{"compound": "moissanite-6H (CSi)", "system": "started as P63mc", "method": "HSE06", "calculated energy band gap [eV]": 2.94, "experiment": "band gap 3.05 eV (6H)"}
{"compound": "AlGaIn₂N₄", "space_group": "Cm", "method": "rSCAN", "calculated energy band gap [eV]": 1.11}
{"compound": "demicheleite-(Cl) (BiSCl)", "space_group": "Pnma", "system": "+2% uniaxial strain along [010]", "method": "PBE+D3", "calculated energy band gap [eV]": 1.68, "experiment": "unstrained BiSCl (Pnma): band gap 1.89 eV (experimental value quoted from Springer Materials)"}
{"compound": "InGaS3", "space_group": "R3c", "method": "GW (G0W0 from PBEsol)", "calculated energy band gap [eV]": 0.92, "experiment": "InGaS3 (P61): band gap 2.73 eV (imaging spectroscopic ellipsometry)"}